First-principles data

* BiCuSr₂ (space group Fm-3m, cubic): r2SCAN meta-GGA (remark: doubtful: the gap is so narrow that the bands may be inverted) conduction-band effective mass 0.15 m_0
* Fe2PtPdSiGe (space group P4mm), 2 + 2 superlattice: DFT (PBEsol) density of states within about 0.4 eV of the Fermi energy 0.689 states/eV per atom, spin polarisation near the Fermi level -67.03 %, maximum atom-resolved spin moment 1.925 μ_B, magnetocrystalline anisotropy K per atom (K > 0 for an easy axis) 0.241 meV per atom, Ku 2.924 MJ/m³, atomic orbital magnetic moment (most magnetic element) 0.047 μ_B
* TaLuN₂ (space group P6₃/mmc, hexagonal): HSE06 hybrid DFT (remark: doubtful) calculated bandgap 0.25 eV
* Na₂GeO₃ (space group Cmc2₁, orthorhombic): DFT-LDA mh* (harmonic average over directions) 3.056 m_0
* CuAgCs₂Te₂ (space group P-6m2, hexagonal): r2SCAN meta-GGA formation energy per atom -0.72 eV/atom
* AlMgGa₂Zn₄ (space group C2/m, monoclinic), 1 + 1 superlattice: DFT (PBEsol) K0 71 GPa
* Al₃PtCu (space group P2/m, monoclinic), 1 + 1 superlattice: HSE06 hybrid DFT formation energy per atom -0.69 eV/atom
* Mn₄TiTaB₂ (space group Amm2, orthorhombic), 1 + 1 superlattice: r2SCAN meta-GGA density of states within about 0.4 eV of the Fermi energy 0.702 states/eV per atom, spin polarisation near the Fermi level 24.92 %, maximum atom-resolved spin moment 1.270 μ_B
* SnVO₄ (space group P-42₁m, tetragonal), 2 + 2 superlattice: DFT (PBEsol) net magnetization 0.17 μB per atom
* HgAg₂Li₂Hf (space group Cm, monoclinic): r2SCAN+SOC density of states within about 0.4 eV of the Fermi energy 0.428 states/eV per atom
* RhCu4 (space group I4/m): MACE-MPA-0 (machine-learned potential) c44 81.93 GPa, ν (Hill average) 0.347, longitudinal sound speed in the polycrystalline material 4.833 km s⁻¹, S-wave velocity of the polycrystalline material 2.337 km s⁻¹, Debye temperature from elastic constants 336.8 K
* RhMo₃ (space group Pm-3n, cubic): PET-MAD-S 1.6 (machine-learned potential) cell volume per atom 15.2 Å³ per atom
* Fe3Co2Ir2Cu (space group P4/mmm), 2 + 2 superlattice: r2SCAN meta-GGA (remark: doubtful: it includes the strain energy of another functional's geometry) formation energy per atom -0.07 eV/atom
* CrInFCl₂ (space group P4/mmm, tetragonal): r2SCAN meta-GGA theoretical density 4.064 g/cc, average nearest-neighbor distance ⟨dNN⟩ 2.471 Å, lattice parameter along the a axis 5.148 Å, unit-cell edge length c 3.958 Å, average nearest-neighbor distance around Cl (CN = 2) 2.574 Å
* Cu2AlGaO4 (space group P-3m1), 1 + 1 superlattice: DFT (PBEsol) calculated bandgap 1.36 eV [experimental value: CuAl0.5Ga0.5O2 (alloy, R-3m): band gap 2.84 eV (optical absorption)]
* TiNbCo2Cu2 (space group P-3m1): rev-vdW-DF2 calculated bandgap 0.00 eV
* Cu2GeTeSe2 (space group Cmc21): HSEsol calculated bandgap 0.70 eV
* ordered Cd₀.₅Hg₀.₅S (space group P4/nmm, tetragonal), 2 + 2 superlattice: HSE06 hybrid DFT calculated bandgap 0.00 eV
* In₄AuAg (space group P-6m2, hexagonal), 3 + 3 superlattice: HSE06 hybrid DFT calculated bandgap 0.00 eV
* Pd₅Ta (space group C2/m, monoclinic): r2SCAN meta-GGA theoretical density 13.05 g/cc, average nearest-neighbor distance ⟨dNN⟩ 2.726 Å, lattice parameter along the a axis 8.884 Å, unit-cell parameter b 3.845 Å, unit-cell edge length c 5.606 Å, cell angle beta (conventional cell) 108.6 °
* ordered MoAs₀.₅P₀.₅ (space group Pmm2, orthorhombic), 1 + 1 superlattice: SCAN cell volume per atom 15.1 Å³ per atom
* ordered Mg₀.₅Zn₀.₅Se (space group Cmmm, orthorhombic), 1 + 1 superlattice: DFT-LDA (remark: doubtful: it includes the strain energy of another functional's geometry) formation energy per atom -0.88 eV/atom
* Cu₂MoTaTi₂ (space group P4mm, tetragonal), 1 + 1 superlattice: rev-vdW-DF2 density of states within about 0.4 eV of the Fermi energy 0.747 states/eV per atom
* SnSr₆SiO₂ (space group P4/mmm, tetragonal), 1 + 1 superlattice: DFT (PBEsol) K0 51 GPa